crystal  space group  case  method  remark  result  experimental value
Nb2AsP  Imm2  (010) slab, film thickness 8.5 Å  SCAN  -  DOS within ~0.2 eV of E_F 0.666 states/eV per atom  -
lanthanum monoiodide  P63/mmc  (11-20) slab, film thickness 6.0 Å  DFT-PBEsol  -  DOS within ~0.2 eV of E_F 1.132 states/eV per atom  -
V2CN  P4/mmm  (110) slab, film thickness 6.2 Å  DFT-PBEsol  -  DOS within ~0.2 eV of E_F 0.898 states/eV per atom  -
BaSi2  P6/mmm  (11-20) surface, 8.2 Å film  DFT-r2SCAN  -  DOS within ~0.2 eV of E_F 0.278 states/eV per atom  -
W2MoGe2Si4  Imm2  (010) slab, film thickness 19.6 Å  DFT-r2SCAN  -  DOS within ~0.2 eV of E_F 0.380 states/eV per atom  -
Ru2ZnGe  P4/mmm  (110) slab, film thickness 4.2 Å  r2SCAN+rVV10  -  DOS within ~0.2 eV of E_F 1.462 states/eV per atom  -
Hf4ZrN5  Immm  (010) slab, film thickness 6.8 Å  DFT-r2SCAN  doubtful  DOS within ~0.2 eV of E_F 0.345 states/eV per atom  -
D023 zirconium trialuminide  I4/mmm  -  MS2  -  DOS within ~0.2 eV of E_F 0.265 states/eV per atom  -
AuBi2  -  (111)-oriented film, ca. 8 Å thick, outermost bismuth exchanged for tin  RPBE  doubtful  DOS within ~0.2 eV of E_F 0.304 states/eV per atom  -
Na2CoRuO4  C2/m  -  DFT-PBE  -  DOS within ~0.2 eV of E_F 0.574 states/eV per atom; spin polarisation in the vicinity of the Fermi level -73.05 %; maximum site-projected spin moment 2.576 Bohr magnetons  -
B2CTe  P3m1  -  rev-vdW-DF2  -  DOS within ~0.2 eV of E_F 0.253 states/eV per atom; ⟨v_F⟩ 6.123 10⁵ m/s  -
nickel monosilicide  Pmmn  -  DFT-r2SCAN  -  DOS within ~0.2 eV of E_F 0.258 states/eV per atom; ⟨v_F⟩ 6.078 10⁵ m/s  -
C14 HfAl2  -  (10-10) slab, film thickness 4.5 Å  DFT (LDA)  -  DOS within ~0.2 eV of E_F 0.813 states/eV per atom  -
TaWS3Se  C2/m  atomically thin sheet, 2-layer  rev-vdW-DF2  -  DOS within ~0.2 eV of E_F 0.479 states/eV per atom  -
Co  Fm-3m  -  DFT-PBE  -  DOS within ~0.2 eV of E_F 1.192 states/eV per atom; ⟨v_F⟩ 3.674 10⁵ m/s; spin polarisation in the vicinity of the Fermi level -74.48 %; maximum site-projected spin moment 1.642 Bohr magnetons  Co (cubic close-packed (fcc), nanocrystalline, Fm-3m): ordered moment 1.8 μB (film, 21.6 nm, for Co, 300 K, SQUID magnetometry)
AgCoAl  I4mm  (100) surface, 7.2 Å film  DFT-r2SCAN  -  DOS within ~0.2 eV of E_F 0.808 states/eV per atom  -
TiPtSTe3  Pm  atomically thin sheet, 2-layer  DFT (LDA)  -  DOS within ~0.2 eV of E_F 0.256 states/eV per atom  -
WTi5C6  C2/m  (100) slab, film thickness 19.2 Å  DFT-r2SCAN  -  DOS within ~0.2 eV of E_F 0.235 states/eV per atom  -
ZrWC2  P-6m2  (11-20) surface, 4.6 Å film  DFT-PBEsol  -  DOS within ~0.2 eV of E_F 0.803 states/eV per atom  -
TaNbC2  P-6m2  (11-20) surface, 9.2 Å film  RPBE  -  DOS within ~0.2 eV of E_F 0.343 states/eV per atom  -
WMoSi2  P-3m1  -  r2SCAN+rVV10  -  DOS within ~0.2 eV of E_F 0.444 states/eV per atom; ⟨v_F⟩ 3.410 10⁵ m/s  -
AlCu  R-3m  (11-20) slab, film thickness 7.0 Å  DFT (LDA)  -  DOS within ~0.2 eV of E_F 0.334 states/eV per atom  -
TiNbO4  I-4m2  -  WC  -  DOS within ~0.2 eV of E_F 0.596 states/eV per atom; spin polarisation in the vicinity of the Fermi level 67.57 %; maximum site-projected spin moment 0.340 Bohr magnetons  -
rock-salt indium monotelluride  -  (001) slab, film thickness 9.4 Å  DFT (LDA)  -  DOS within ~0.2 eV of E_F 0.440 states/eV per atom  -
ZrSSe  P-3m1  -  revPBE  doubtful  DOS within ~0.2 eV of E_F 0.242 states/eV per atom  -
gold  -  (111) slab, film thickness 16.5 Å  WC  -  DOS within ~0.2 eV of E_F 0.302 states/eV per atom  -
NbMo  Cmmm  (100) surface, 8.1 Å film  DFT-PBE  -  DOS within ~0.2 eV of E_F 1.131 states/eV per atom  -
LaIrSi3  I4mm  (100) surface, 8.5 Å film  DFT-PBE  -  DOS within ~0.2 eV of E_F 0.477 states/eV per atom  -
Ir4Pd  C2/m  (100) slab, film thickness 7.9 Å  DFT-PBE  -  DOS within ~0.2 eV of E_F 1.323 states/eV per atom  -
W2Mo3  C2/m  -  DFT-PBEsol  -  DOS within ~0.2 eV of E_F 0.528 states/eV per atom  -
Mo2CoNi  Pmmm  (110) slab, film thickness 8.6 Å  DFT-PBEsol  -  DOS within ~0.2 eV of E_F 1.038 states/eV per atom  -
TiMoN  I41md  (110) slab, film thickness 4.4 Å  SCAN  -  DOS within ~0.2 eV of E_F 0.933 states/eV per atom  -